DFT results

formula	space group	system	theory	remark	result	measured
MgFeF4	Cmmm, No. 65	-	B3LYP	-	magnetic moment 0.67 μB/atom	-
ZrHf4N5	Immm, No. 71	-	PET-OMAD-S (machine-learned potential)	-	lowest optical phonon at the zone centre (negative if imaginary) 107.6 cm⁻¹	-
YAl2GaN4	I4/mmm, No. 139	-	MACE-MPA-0 (machine-learned potential)	without LO-TO splitting	highest zone-center phonon 717 cm-1	-
Ta2WMoSi8	Cmm2, No. 35	-	MACE-MPA-0 (machine-learned potential)	-	volume 14.0 Å³/atom	-
Na2InGa	F-43m	-	SevenNet-l3i5 (machine-learned potential)	-	lowest optical phonon at the zone centre (negative if imaginary) 89.06 cm⁻¹	-
VTaSe4	P-6m2, No. 187	+0.8% (0001) biaxial strain	PBE+rVV10L	-	density of states within about 0.2 eV of the Fermi level 0.646 states/eV per atom; spin polarisation near the Fermi level -25.11 %; largest spin moment on one atom 0.874 μB	-
K2AlBZrO6	R3m, No. 160	-	MACE-MPA-0 (machine-learned potential)	-	formation energy -2.69 eV/atom	-
La3CoNi2Hg	Cmcm, No. 63	-	DFT (PBE)	-	lattice constant a 4.280 Å; lattice constant b 10.60 Å; lattice constant c 13.73 Å	-
Sc4GaN5	C2/m, No. 12	+2% (100) biaxial strain	DFT (PBE)	-	hole mass (harmonic mean over directions) 0.435 m_e; energy relative to the unstrained cell 10.87 meV/atom; mean in-plane stress, positive in tension 7.644 GPa	-
mercuric telluride	P3221, No. 154	-2% (0001) biaxial strain	DFT (PBE)	-	volume 33.0 Å³/atom	unstrained HgTe (F-43m): volume = 34.01 Å³/atom (diffraction)
KLaRu2O6	P4/mmm, No. 123	[110]–[001] shear strain: +2.4%	DFT (PBEsol)	doubtful	magnetic moment 0.06 μB/atom	-
TaNb3P4	Pmm2, No. 25	-	DFT (PBEsol)	-	density of states within about 0.4 eV of the Fermi level 0.547 states/eV per atom	-
manganese metastannate	R3c, No. 161	-2% (0001) biaxial strain	DFT (PBEsol)	-	lattice constant a 5.256 Å; lattice constant c 14.40 Å; density 6.410 g/cm³; mean distance to the nearest neighbour 2.041 Å; shortest distance from Sn to its first shell of neighbours 2.046 Å; longest distance from Sn to its first shell of neighbours 2.125 Å	-
Ga4AsSb3	Amm2, No. 38	uniaxially strained by -0.5% along [010]	SevenNet-0+D3(BJ) (machine-learned potential)	-	volume 27.1 Å³/atom	-
InFeO3	R-3	-	DFT (PBE)	-	volume 11.7 Å³/atom	InFeO3 (P63/mmc): volume = 11.67 Å³/atom (296 K, diffraction)
Al2AsSb	R3m, No. 160	+1.5% (0001) biaxial strain	PBE+D3(BJ)	without LO-TO splitting	highest zone-center phonon 356 cm-1	-
Zr2SiGeTe8	Pmmm, No. 47	-	LAK	-	calculated band gap 0.00 eV	-
NbCu5	P6322, No. 182	-	DFT (r2SCAN)	-	formation energy 0.18 eV/atom	-
hafnium germanate	Cmmm, No. 65	-	DFT (PBEsol)	-	volume 11.0 Å³/atom	HfGeO4 (I41/a): volume = 10.34 Å³/atom (diffraction)
ZrHfSiGe	Pm	on the lattice of ZrTiSiGe	DFT (PBEsol)	-	density of states within about 0.2 eV of the Fermi level 0.212 states/eV per atom	-
CaCu5-type YCo5	-	-	DFT (LDA)	doubtful: the smearing may have much effect on the result	largest spin moment on one atom 1.397 μB	ordered moment = 1.72 μB (for Co, polarized neutron diffraction)
TaW2HfS8	P-6m2, No. 187	-	PBE+D3(BJ)	-	density 7.294 g/cm³; mean distance to the nearest neighbour 2.457 Å; lattice constant a 3.274 Å; lattice constant c 24.12 Å; mean distance from the Hf site to its 6 nearest neighbours 2.499 Å	-
CoNiSi4	R-3m, No. 166	+3% strain along [0001], no Poisson relaxation	PET-OMat-S (machine-learned potential)	-	energy relative to the unstrained cell 7.711 meV/atom; uniaxial stress, positive in tension 6.062 GPa	-
NbTa3O8	P4/mmm	-	DFT (PBE)	-	lowest optical phonon at the zone centre (negative if imaginary) -168.2 cm⁻¹	-
ZrTi3O8	P-4m2, No. 115	-	GFN1-xTB (tight binding)	-	volume 11.0 Å³/atom	-
MoO2	-	sheet	rSCAN	-	electron affinity 5.91 eV	-
Cd3ZnS4	P-43m, No. 215	[001]–[110] shear strain: +4.5%	HSE06@PBE	-	calculated band gap 2.21 eV	-
Rb3CrBr6	I4/mmm, No. 139	at p = 4 GPa	AM05	-	magnetic moment 0.30 μB/atom	-
RuCuAl2	P4/mmm, No. 123	-	SevenNet-0 (machine-learned potential)	-	elastic constant C44 35.69 GPa; Poisson's ratio (Hill average) 0.418; longitudinal speed of sound in a polycrystal 5.504 km/s; transverse speed of sound in a polycrystal 2.070 km/s; elastic Debye temperature 296.3 K	-
TiNb2CN2	I4mm	-	TPSS	-	calculated band gap 0.00 eV	-
litharge (lead monoxide)	-	-	vdW-DF-C09	-	formation energy -1.28 eV/atom	formation enthalpy = -217.3 kJ/mol, or -1.126 eV/atom (litharge, 298 K)
rock salt lithium chloride	Fm-3m, No. 225	uniaxially strained by +2% along [111]	DFT (r2SCAN)	-	lattice constant a 5.139 Å; density 2.075 g/cm³; mean transverse strain -0.375 %	unstrained LiCl (Fm-3m): a = 5.143 Å (X-ray diffraction), density = 2.065 g/cm³